{"formula": "silicon carbide", "sg": "I4̄m2", "case": "at a (001) biaxial strain of +1%", "xc": "AM05", "calculated largest energy gap near the Fermi level [eV]": 1.069, "calculated HOMO-LUMO energy gap ΔE_HL [eV]": 1.069, "observed": "unstrained SiC (α, P63mc): band gap = 3.03 eV (0 K)"}
{"formula": "PdNi", "sg": "Pmmn", "case": "(100) facet, 6.7 Å slab", "xc": "DFT-PBE", "work function φ [eV]": 4.5}
{"formula": "Na₅LiC₆", "sg": "Imm2", "case": "(010) facet, 6.1 Å slab", "xc": "DFT (LDA)", "ionisation energy [eV]": 4.9}
{"formula": "Mg₂CdZnO₄", "sg": "P4/mmm", "case": "neutral F interstitial (Fᵢ), supercell size: 32 atoms", "xc": "DFT-r2SCAN", "displacement d_max of the most displaced host atom [Å]": 1.244}
{"formula": "TaNb₅W₆", "sg": "Cm", "xc": "DFT-PBE", "V/N [A^3/atom]": 17}
{"formula": "AgAlSSe", "sg": "Cc", "case": "(010) facet, 4.2 Å slab", "xc": "DFT-PBE", "⟨d_NN⟩ [Å]": 2.345, "distance between the top and bottom atomic planes of the slab [Å]": 3.455, "shortest interatomic distance d_min [Å]": 2.231}
{"formula": "Co5Ge2Si3", "sg": "P4/mmm", "xc": "DFT-PBEsol", "compression modulus [GPa]": 200}
{"formula": "TiNbAlC", "sg": "P6̄m2", "case": "neutral C vacancy (V_C), supercell size: 32 atoms", "xc": "DFT-r2SCAN", "average nearest-neighbor outward relaxation at the defect site [Å]": 0.045, "displacement d_max of the most displaced host atom [Å]": 0.060}
{"formula": "BaPb₃", "sg": "Pm3̄m", "xc": "DFT-r2SCAN", "V/N [A^3/atom]": 33}
{"formula": "Al₆Se₅S", "case": "two-dimensional structure", "xc": "DFT-PBEsol", "cell parameter a [Å]": 6.393, "⟨d_NN⟩ [Å]": 2.406, "height difference Δz between the highest and lowest atoms [Å]": 4.979, "average distance from Al to its 4 nearest neighbors [Å]": 2.466}
{"formula": "InAlPAs", "sg": "Pm", "xc": "DFT-HSE06", "calculated largest energy gap near the Fermi level [eV]": 1.803, "calculated HOMO-LUMO energy gap ΔE_HL [eV]": 1.803}
{"formula": "Ti5VO10", "sg": "Amm2", "case": "N substituting for O (site 1 of 6), 5% N", "xc": "DFT-r2SCAN", "DOS within ~0.4 eV of E_F [states/eV per atom]": 0.400, "spin polarization near the Fermi level [%]": 53.52, "net magnetic moment of the simulation cell (spin only) [Bohr magnetons]": 6.975, "maximum spin magnetic moment on a single atom [Bohr magnetons]": 1.693}
{"formula": "Al₄PAs₃", "sg": "Amm2", "case": "substitutional Hg on the Al site (Hg_Al) (next to 2 As and 2 P), 1 in every 32 substituted", "xc": "DFT-PBEsol", "substitutional energy [eV]": 1.9}
{"formula": "TaSSe", "sg": "P3m1", "case": "neutral Se vacancy (V_Se) (site 4 of 4), supercell size: 36 atoms", "xc": "PBE+D3(BJ)", "average nearest-neighbor outward relaxation at the defect site [Å]": 0.204, "displacement d_max of the most displaced host atom [Å]": 0.626}
{"formula": "zinc-blende scandium mononitride", "sg": "F4̄3m", "xc": "DFT-PBEsol", "low-frequency dielectric constant": 13, "observed": "ScN (Fm-3m): static permittivity = 29.5 (film, spectroscopic ellipsometry)"}
{"formula": "Ti₃CN₂", "sg": "C2/m", "case": "(100) facet, 9.0 Å slab", "xc": "DFT-PBEsol", "E_surf [J m-2]": 3.6}
{"formula": "TaTi2C3", "sg": "Immm", "case": "(010) surface, 8.8 Å film", "xc": "DFT-PBEsol", "work function φ [eV]": 4.1}
{"formula": "Zr2SSe3", "sg": "Cm", "xc": "rev-vdW-DF2", "remark": "doubtful", "electron band mass [m0]": 0.46}
{"formula": "Sn2HfGeN4", "sg": "Cm", "case": "V substituting for Ge, 1 in 4", "xc": "SCAN", "net magnetic moment of the simulation cell (spin only) [Bohr magnetons]": 1, "maximum spin magnetic moment on a single atom [Bohr magnetons]": 0.872}
{"formula": "ThFeB₄", "sg": "Cmmm", "xc": "DFT-PBEsol", "net magnetic moment μ [μB/atom]": 0.1}
{"formula": "potassium chloride", "case": "(001)-oriented film, approximately 12 Å thick, with Au on the outermost K sites", "xc": "DFT-PBEsol", "⟨d_NN⟩ [Å]": 2.672, "height difference Δz between the highest and lowest atoms [Å]": 9.062, "substituent–host nearest-neighbor distance in the film [Å]": 2.485}
{"formula": "Ti₅MoN₆", "sg": "C2/m", "case": "(100) facet, 13.4 Å slab", "xc": "BLYP", "work function φ [eV]": 2.8}
{"formula": "Mg2SnBr6", "case": "sheet", "xc": "PBE0@PBE", "ionisation energy [eV]": 7.3}
{"formula": "AuSn₄", "case": "(001)-oriented film, slab thickness of about 10 Å", "xc": "optB88-vdW", "DOS within ~0.2 eV of E_F [states/eV per atom]": 0.456}
{"formula": "WMo₃S₈", "sg": "Pmm2", "case": "substitutional Se on the S site (Se_S) (site 4 of 4), 1 in every 16 substituted", "xc": "HSE06@PBE", "calculated largest energy gap near the Fermi level [eV]": 1.339, "calculated HOMO-LUMO energy gap ΔE_HL [eV]": 1.339}
{"formula": "calcium diazenide", "sg": "I4/mmm", "case": "(100) facet, 3.6 Å slab", "xc": "DFT-PBEsol", "work function φ [eV]": 2.9}
{"formula": "PbGe₂Si₉C₁₂", "sg": "P3m1", "xc": "PW91", "directionally averaged hole effective mass (harmonic mean) [m0]": 0.849}
{"formula": "ScAl₄InN₆", "sg": "Cm", "xc": "DFT-PBE", "calculated E_gap [eV]": 2.4}
{"formula": "w-BN", "sg": "P63mc", "case": "(11-20) surface, 7.6 Å film", "xc": "HSE06@PBE", "calculated E_g (direct) [eV]": 5.738, "observed": "BN (hexagonal (h-BN), P63/mmc): smallest direct gap = 6.45 eV (film, doped, 300 K, photocurrent excitation spectroscopy)"}
{"formula": "rutile nickel difluoride", "sg": "P4₂/mnm", "case": "neutral O interstitial (Oᵢ), supercell size: 24 atoms", "xc": "vdW-DF-cx", "calculated largest energy gap near the Fermi level [eV]": 0.971, "calculated HOMO-LUMO energy gap ΔE_HL [eV]": 0.971, "observed": "undoped NiF2 (P42/mnm): band gap = 9.0 eV"}
{"formula": "FeB-type titanium monosilicide", "sg": "Pnma", "case": "(010) facet, 7.3 Å slab", "xc": "DFT-PBE", "⟨d_NN⟩ [Å]": 2.456, "distance between the top and bottom atomic planes of the slab [Å]": 5.681, "shortest interatomic distance d_min [Å]": 2.368}
{"formula": "Ti₃VO₈", "sg": "Cm", "xc": "DFT-PBEsol", "maximum spin magnetic moment on a single atom [Bohr magnetons]": 0.656}